First-principles data

breithauptite (NiSb) [#194], biaxially strained by +2% in the (0001) plane by r2SCAN meta-GGA -> strain perpendicular to the (0001) plane -1.688 %
ordered PdSi0.25Ge0.75 [#107], -2.4% strain applied along the [100] axis by r2SCAN meta-GGA -> V/N 15.2 Å³ per atom
In2LaO6Sc [#187] by MACE-MPA-0 (machine-learned potential) -> Hill shear modulus 16.85 GPa, VRH Young's modulus 48.32 GPa, second-order elastic constant C11 176.8 GPa, second-order elastic constant C12 170.4 GPa, second-order elastic constant C13 65.15 GPa, second-order elastic constant C33 173.3 GPa
ordered Nb0.5Ta0.5N [#187], biaxially strained by -1.5% in the (0001) plane by DFT (PBE) -> length of lattice vector a 2.931 angstrom, unit cell dimension c 16.94 angstrom, density ρ 11.93 g cm⁻³, average nearest-neighbor distance 2.199 angstrom, smallest first-neighbour distance of tantalum 2.196 angstrom, maximum first-shell bond length around tantalum 2.212 angstrom
CHfNZr [#156] by optB88-vdW -> E_form -1.47 eV atom⁻¹
CsMnSb [#129] by DFT (PBEsol) -> length of lattice vector a 4.577 angstrom, density ρ 5.436 g cm⁻³, average nearest-neighbor distance 3.033 angstrom [lab value: a = 4.762 Å (powder, 10 K, neutron diffraction)]
AlIn4N6Sc [#156] by PET-OMat-S (machine-learned potential) (remark: without LO-TO splitting) -> highest phonon wavenumber at q = 0 (without LO–TO splitting) 715 cm-1
O8Si3Ti [#21] by GLLB-SC (remark: doubtful) -> CBM effective mass 5.14 m0
FeNi2 [#227] by DFT (PBEsol) (remark: doubtful: it includes the strain energy of another functional's geometry) -> ΔE relative to Cmmm 194.5 meV per atom
B3Fe2Ni [#63], biaxially strained by -4.5% in the (001) plane by MACE-MPA-0 (machine-learned potential) -> strain energy per atom 32.58 meV per atom, half-trace of the in-plane stress tensor (compression negative) -16.25 GPa
BInP2 [#160] by r2SCAN meta-GGA -> computed E_gap 0.24 eV
Zr2Si [I4/mcm], +4.5% biaxial strain in the (001) plane by DFT (PBEsol) -> computed E_gap 0.00 eV [lab value: unstrained Zr2Si (tetragonal, I4/mcm): band gap 0 eV (metallic, no gap)]
BaBrNSr [#160], +2.4% strain applied along the [0001] axis by DFT (PBEsol) -> mean lateral strain ε_lat -0.588 %
Mg3Sr [#194], biaxially strained by +1.5% in the (0001) plane by DFT (PBE) -> V/N 30.6 Å³ per atom
Ag2I3 [#167] by DFT (PBE) -> length of lattice vector a 7.485 angstrom, unit cell dimension c 20.36 angstrom, density ρ 6.016 g cm⁻³, average nearest-neighbor distance 2.982 angstrom, smallest first-neighbour distance of silver 2.982 angstrom, maximum first-shell bond length around silver 3.020 angstrom
CdHgPCl [Pmm2], +2.4% biaxial strain in the (010) plane by DFT (PBE) -> maximum first-shell bond length around mercury 2.438 angstrom, strain perpendicular to the (010) plane -0.607 %